Calculated properties

(11-20) Cd2AsBr surface (P3m1), 9.0 Å film by DFT-PBE → surface formation energy 0.12 J/m2
NiSi2 (nickel disilicide) (Fm-3m), (110) facet, 7.6 Å film by revPBE → electronic DOS in a window of about ±0.2 eV centered on the Fermi energy 0.256 states/eV per atom
TiGeSb (P4/nmm), (100) surface, 5.5 Å film by DFT (LDA) (remark: doubtful: it includes the strain energy of another functional's geometry) → surface formation energy 1.68 J/m2
dhcp Co (P63/mmc), (0001) surface, 6.0 Å film by DFT-r2SCAN → magnetic moment per atom 1.83 μ_B/atom
La2TeI2 (R-3m), 2D sheet, 1 layer by PBE+D3(BJ) → E_form -1.64 eV/atom
(001) MnNi2Ge2 surface (Cmcm), 14.4 Å film by DFT (LDA) (remark: doubtful) → mean nearest-neighbour (NN) spacing 2.298 Å, film thickness (nucleus to nucleus) 12.42 Å, minimum distance between any two atoms 2.247 Å
SiGe5N8 (I-4) by DFT-PBEsol → bulk modulus K 205 GPa
zincblende magnesium telluride, neutral copper interstitial, 32-atom cell by DFT (LDA) (remark: doubtful: the moment doesn't fit the electron count, so bands are partly filled on this k-mesh) → total spin magnetic moment of the cell 0.623 μ_B, highest spin moment of any atom 0.092 μ_B
Co3Ir (Pm-3m) by DFT-PBEsol → E_form 0.04 eV/atom
Ti4HfCN4 (R3m), selenium dopant on a nitrogen site (site 2 of 4), 25% Se by DFT-PBE → lattice constant a 3.162 Å, unit-cell edge length c 40.39 Å, average nearest-neighbor distance at the 6-coordinate dopant site 2.673 Å, relative change in volume per atom 14.52 %
AlF3 (Pm-3m), neutral F vacancy, 32-atom cell by LAK → calculated largest eigenvalue gap in the neighborhood of the Fermi level 5.089 eV, calculated energy of the lowest unoccupied state relative to the highest occupied state 1.610 eV [lab value: undoped AlF3 (R-3c): band gap 11.0 eV (approximate value)]
In4GaP5 (Imm2) by DFT-r2SCAN → lattice constant a 4.106 Å, cell length b 20.57 Å, unit-cell edge length c 5.815 Å
Ta2O5 (ditantalum pentoxide) (Cmmm), (010) facet, 19.7 Å film by WC → EA 4.76 eV [lab value: Ta2O5 (phase not stated): electron affinity 3.3 eV]
anhydrite (anhydrous calcium sulfate) (Cmcm), (001) facet, 14.0 Å film by r2SCAN+D3(BJ) (remark: doubtful: it includes the strain energy of another functional's geometry) → surface formation energy 0.56 J/m2
(100) ordered Sr0.5Ca0.5TiO3 surface (I-42m), 10.9 Å film by DFT-PBE → surface formation energy 0.81 J/m2
Pt4Ni3 (Cm) by DFT-PBE → electronic DOS in a window of about ±0.4 eV centered on the Fermi energy 1.430 states/eV per atom, spin polarization around the Fermi energy -39.69 %, highest spin moment of any atom 0.747 μ_B
HfSnTe3S (Pm), sheet, 2 layers by PBE+D3(BJ) → calculated Eg 0.00 eV
(111) fcc elemental ruthenium surface, 13.2 Å film by DFT (LDA) → calculated Eg 0.00 eV [lab value: bulk Ru (P63/mmc): band gap 0 eV (a metal, no gap)]
1T-PtSSe, 2D sheet, 1 layer by DFT-r2SCAN (remark: doubtful) → EA 4.90 eV
(110) MnFeNi surface (I4mm), 8.6 Å film by r2SCAN+rVV10 → magnetic moment per atom 2.42 μ_B/atom
Ge3N4 (trigermanium tetranitride) (I-43d), neutral nitrogen monovacancy, 28-atom cell, Ge-rich by PBE+D3(BJ) (remark: doubtful: it includes the strain energy of another functional's geometry) → defect formation energy 2.36 eV
Cd5S3Se2 (R3m), neutral Se vacancy (site 1 of 2), 30-atom cell by HSE06@PBE → calculated largest eigenvalue gap in the neighborhood of the Fermi level 1.776 eV, calculated energy of the lowest unoccupied state relative to the highest occupied state 1.776 eV
SnSb (tin antimonide), film, in (001) orientation,, about 9 Å thick by DFT-PBE → electron work function 4.15 eV
InGaO3, film, in (100) orientation,, about 13 Å thick (on the ordered crystal's own axes) by DFT-PBE → valence band maximum below the vacuum level 6.70 eV
RuNiGeSi (P21), neutral Ge vacancy, 32-atom cell by DFT-r2SCAN → mean outward NN displacement Δr around the defect -0.056 Å, maximum host-atom displacement Δr_max 0.228 Å
Zr3GeO8 (Cmmm), antimony dopant on a zirconium site (site 1 of 2), 1 in 12 by DFT-r2SCAN → substitution energy 7.42 eV
HfZrS4 (P-3m1), P substituting for S (site 2 of 4), 1 in 24 by PBE+D3(BJ) → lattice constant a 3.615 Å, unit-cell edge length c 22.70 Å, average nearest-neighbor distance at the 3-coordinate dopant site 2.557 Å, relative change in volume per atom -1.095 %
(11-20) WC-type tantalum(IV) carbide surface, 7.6 Å film by DFT-PBEsol → surface formation energy 2.82 J/m2 [lab value: TaC (phase not stated): mean surface energy 1.29 J/m² (1373 K)]
HfW5N6 (P-31m) by SevenNet-l3i5 (machine-learned potential) → cell volume per atom 10.5 Å3/atom
ordered Sn0.25Ge0.25Si0.5O2 (Immm) by PBE0@PBE → calculated Eg 5.14 eV
Pt3S2Se4 (P3m1), Sb substituting for S (site 1 of 2), 1 in 8 by SevenNet-l3i5 (machine-learned potential) (remark: doubtful: it includes the strain energy of another functional's geometry) → substitution energy 0.26 eV
ordered Mg0.5Cd0.5O (P-4m2) by SevenNet-l3i5+D3(BJ) (machine-learned potential) → cell volume per atom 14.2 Å3/atom